Benchmark for δ-WO3

Volume: calculated: GGA-PBEsol 13.71 Å³/atom; PET-MAD-S 1.6 (machine-learned potential) 13.51 Å³/atom; r²SCANh 13.35 Å³/atom; r²SCAN 13.38 Å³/atom; r²SCAN+rVV10 12.79 Å³/atom; r²SCAN+U 13.33 Å³/atom | experiment: 13.19 Å³/atom (diffraction)
Band gap: calculated: G0W0@r²SCAN 3.35 eV; an optimally tuned hybrid with spin-orbit coupling 3.32 eV; r²SCAN+rVV10 2.27 eV; GW (G0W0@r²SCAN) 3.21 eV; DD-RSH-CAM with spin-orbit coupling 3.93 eV; r²SCAN+U 2.24 eV; r²SCANh 2.86 eV; HSE 2.99 eV; GW (G0W0@HSE06) 3.50 eV; LDA 1.26 eV; GGA-PBEsol 1.39 eV; r²SCAN 2.11 eV | experiment: 2.75 eV (triclinic delta); 2.6 eV (δ (triclinic), before transition to ε phase near -40 C); 2.59 eV (triclinic, powder, UV-Vis diffuse reflectance)
Formation energy: calculated: GGA-PBEsol -2.211 eV/atom; r²SCAN+rVV10 -2.333 eV/atom; r²SCAN+U -2.201 eV/atom; r²SCANh -2.274 eV/atom; r²SCAN -2.313 eV/atom | experiment: -843 kJ/mol, or -2.18 eV/atom (formation enthalpy, triclinic)
Density: calculated: r²SCAN 7.19 g/cm³; r²SCAN+rVV10 7.52 g/cm³; r²SCANh 7.21 g/cm³; GGA-PBEsol 7.021 g/cm³; r²SCAN+U 7.22 g/cm³ | experiment: 7.16 g/cm³ (triclinic); 7.27 g/cm³ (triclinic, calculated from X-ray cell, X-ray powder diffraction)
Cohesive energy: calculated: r²SCAN 6.44 eV/atom; r²SCAN+rVV10 6.57 eV/atom | experiment: 6.3084 eV per atom (triclinic, 0 K)